CaIr2O5 (Pnnm), compare: mixture by DFT-LDA => LDA equilibrium volume 10.98 Å³/atom, LDA-calculated formation enthalpy ΔH_f at 0 K -1.689 eV atom⁻¹, LDA max. site moment 0.00 Bohr magnetons
Cr3SiP2 (Pnma), compare: mixture by DFT-LDA => LDA equilibrium volume 11.71 Å³/atom, LDA-calculated formation enthalpy ΔH_f at 0 K -0.520 eV atom⁻¹, LDA max. site moment 0.00 Bohr magnetons
willemite-II Si3N4, compare: structure by DFT-LDA => LDA equilibrium volume 9.42 Å³/atom, LDA-calculated formation enthalpy ΔH_f at 0 K -1.364 eV atom⁻¹ [experiment: Si3N4 (P63/m): volume = 10.40 Å³/atom (295 K, diffraction); Si3N4 (phase not stated): formation enthalpy = -787.8 kJ/mol (298.15 K)]
BN (F-43m), compare: structure by DFT-LDA => LDA equilibrium volume 5.74 Å³/atom, LDA-calculated formation enthalpy ΔH_f at 0 K -1.560 eV atom⁻¹ [experiment: volume = 5.91 Å³/atom (diffraction), formation enthalpy = -266.9 kJ/mol, or -1.383 eV/atom (powder, 298.15 K, fluorine bomb calorimetry)]
Bi2SnO6 (P312), compare: mixture by DFT-LDA => LDA equilibrium volume 13.96 Å³/atom, LDA-calculated formation enthalpy ΔH_f at 0 K -1.477 eV atom⁻¹
MgTe (Pm-3n), compare: structure by DFT-LDA => LDA equilibrium volume 40.15 Å³/atom, LDA-calculated formation enthalpy ΔH_f at 0 K -0.729 eV atom⁻¹ [experiment: MgTe (P63mc): volume = 33.00 Å³/atom (diffraction); MgTe (wurtzite (B4), P63mc): formation enthalpy = -208 kJ/mol, or -1.08 eV/atom (298 K)]
Ir2Zn3Sn5 (C2/c), compare: mixture by DFT-LDA => LDA equilibrium volume 20.08 Å³/atom, LDA-calculated formation enthalpy ΔH_f at 0 K -0.217 eV atom⁻¹
Zr4IrSi4 (C2/m), compare: mixture by DFT-LDA => LDA equilibrium volume 16.50 Å³/atom, LDA-calculated formation enthalpy ΔH_f at 0 K -1.065 eV atom⁻¹
BaRh2Si2 (I4/mmm), compare: structure by DFT-LDA => LDA equilibrium volume 19.22 Å³/atom, LDA-calculated formation enthalpy ΔH_f at 0 K -0.908 eV atom⁻¹
majindeite (Mg2Mo3O8), compare: elements by DFT-LDA => LDA equilibrium volume 10.59 Å³/atom, LDA-calculated formation enthalpy ΔH_f at 0 K -2.579 eV atom⁻¹ [experiment: volume = 10.93 Å³/atom (293 K, diffraction)]
PrCo2As2 (I4/mmm), compare: mixture by DFT-LDA (remark: 4f levels left out) => LDA equilibrium volume 15.80 Å³/atom, LDA-calculated formation enthalpy ΔH_f at 0 K -0.798 eV atom⁻¹
SiO2 (I-42d), compare: structure by DFT-LDA => LDA equilibrium volume 14.87 Å³/atom, LDA-calculated formation enthalpy ΔH_f at 0 K -2.754 eV atom⁻¹ [experiment: SiO2 (P3121): volume = 12.58 Å³/atom (diffraction); SiO2 (α): formation enthalpy = -910.86 kJ/mol (298 K)]
Ti5B8N (R-3m), compare: mixture by DFT-LDA => LDA equilibrium volume 8.32 Å³/atom, LDA-calculated formation enthalpy ΔH_f at 0 K -1.257 eV atom⁻¹
HfMnZn2 (P63mc), compare: mixture by DFT-LDA => LDA equilibrium volume 14.21 Å³/atom, LDA-calculated formation enthalpy ΔH_f at 0 K -0.073 eV atom⁻¹, LDA max. site moment 2.94 Bohr magnetons
Sc2S3 (R-3), compare: structure by DFT-LDA => LDA equilibrium volume 20.39 Å³/atom, LDA-calculated formation enthalpy ΔH_f at 0 K -1.997 eV atom⁻¹ [experiment: Sc2S3 (Fddd): formation enthalpy = -1171.5 kJ/mol, or -2.4284 eV/atom (298 K)]
Na5LiB6O12 (C2), compare: mixture by DFT-LDA => LDA equilibrium volume 8.00 Å³/atom, LDA-calculated formation enthalpy ΔH_f at 0 K -2.528 eV atom⁻¹